DFT results

Task: estimate the DFT-r2SCAN result for Zn(NO3)2 (R-3, #148) (remark: without LO-TO splitting).
Answer: maximum zone-center phonon frequency (no LO-TO splitting) 1473 cm-1

Q: What does r2SCAN+U give for alpha-Co2P2O7 (P2_1/c, #14) (remark: without LO-TO splitting)?
A: The maximum zone-center phonon frequency (no LO-TO splitting) is 1226 cm-1.

Q: What does r2SCAN+rVV10 give for Ag2TeCl6 (R-3, #148) (remark: without LO-TO splitting)?
A: The maximum zone-center phonon frequency (no LO-TO splitting) is 277 cm-1.

Measurements on MoP (P-6m2) find a highest zone-centre phonon of 409 cm⁻¹ (single crystal, Raman at room temperature).
Q: What does DFT-r2SCAN give for hexagonal MoP (remark: without LO-TO splitting)?
A: The maximum zone-center phonon frequency (no LO-TO splitting) is 409 cm-1.

Q: What does r2SCAN+U+rVV10 give for Rb2CoI4 (P21/m) (remark: without LO-TO splitting)?
A: The maximum zone-center phonon frequency (no LO-TO splitting) is 212 cm-1.

As measured, Lu2(CN2)3 (R-3c) has a highest zone-centre phonon of 2080 cm⁻¹ (infrared).
Q: What does DFT-r2SCAN give for Lu2(CN2)3 (R-3c, #167) (remark: without LO-TO splitting)?
A: The maximum zone-center phonon frequency (no LO-TO splitting) is 2273 cm-1.

Task: estimate the DFT-r2SCAN result for SrTa2V2O11 (Cm) (remark: has imaginary modes; without LO-TO splitting).
Answer: maximum zone-center phonon frequency (no LO-TO splitting) 1040 cm-1

Task: estimate the DFT-r2SCAN result for HfZr2Ni4Bi4 (I-42m, #121) (remark: without LO-TO splitting).
Answer: maximum zone-center phonon frequency (no LO-TO splitting) 220 cm-1